- Ca4GaTaO8 (Cmmm): PBEsol cell volume per atom 12.7 Å³ per atom
- In₅ReCe (P4/mmm): TM cell volume per atom 23.4 Å³ per atom
- Pt₄GeTe₅ (R3̄m): r2SCAN cell volume per atom 22.0 Å³ per atom
- Ni₇W (P6̄m2), +3% strain applied along the [11̄00] axis: SOGGA11 cell volume per atom 12.3 Å³ per atom
- BeAg2GeSe4 (Fmm2): MACE-MPA-0 (machine-learned potential) cell volume per atom 23.7 Å³ per atom
- ZnHgCd₂Te₄ (Cm): r2SCAN cell volume per atom 33.5 Å³ per atom
- Ag2PdSn (P21/m): PET-OMAD-S (machine-learned potential) cell volume per atom 17.2 Å³ per atom
- Al₂Ga₄InAs₇ (R3m): GFN1-xTB (tight binding) cell volume per atom 23.5 Å³ per atom
- AlAu₂AsSe₄ (I4̄): PBEsol cell volume per atom 25.3 Å³ per atom
- Al₃In₃P₄As₂ (P3m1), biaxial ε∥ = +2%, (0001) plane: r2SCAN cell volume per atom 24.5 Å³ per atom
- LaPtGaO6 (P312): OFR2 cell volume per atom 13.2 Å³ per atom
- Al₃Ag₄MgCa₂ (P4̄m2): PET-MAD-S 1.6 (machine-learned potential) cell volume per atom 21.4 Å³ per atom
- Ba6SSe3Te2 (C2/m), -2.4% biaxial strain in the (100) plane: r2SCAN cell volume per atom 36.9 Å³ per atom
- S (Pm3̄m), at 1.5 GPa: HSE12s cell volume per atom 15.8 Å³ per atom; vs observed: S (Fddd) at ambient pressure: volume = 25.76 Å³/atom (298 K, diffraction)
- Cd6Se4TeS (C222): LDA cell volume per atom 27.2 Å³ per atom
- Li2Ga2Se3S (Fmm2): r2SCAN cell volume per atom 20.7 Å³ per atom
- PdNO₂F₆ (Cmmm): r2SCAN+D3(BJ) cell volume per atom 12.1 Å³ per atom
- AlIn₂P₂As (I4/mmm): r2SCAN cell volume per atom 19.9 Å³ per atom
- AlRh₂Nb₂Sb (I4̄2d): MS0 cell volume per atom 18.5 Å³ per atom
- C₅H₄N₂Se₂ (P2₁/m), biaxial ε∥ = +1%, (010) plane: rVV10 cell volume per atom 12.2 Å³ per atom
- SnSrS₃ (Pm3̄m): PET-MAD-S 1.6 (machine-learned potential) cell volume per atom 24.8 Å³ per atom
- PbCoLa (P4/nmm): PBEsol cell volume per atom 24.0 Å³ per atom
- AlZn₂La₄ (R3̄m): HSE06 cell volume per atom 29.5 Å³ per atom
- Cd₃BeMg₂Te₆ (P3m1), biaxial ε∥ = -0.5%, (0001) plane: PBEsol cell volume per atom 31.7 Å³ per atom